{"compound": "α-PbO2-type stannic oxide", "space_group": "Pbcn", "system": "-1.2% strain applied along the [001] axis", "method": "HSEsol", "calculated VBM–CBM gap [eV]": 3.13, "measured": "SnO2 (Pbcn): band gap = 3.74 eV (film, optical transmission)"}
{"compound": "GaAl3N2As2", "space_group": "Cm", "method": "hybrid DFT (HSE06)", "remark": "doubtful", "calculated VBM–CBM gap [eV]": 0.33}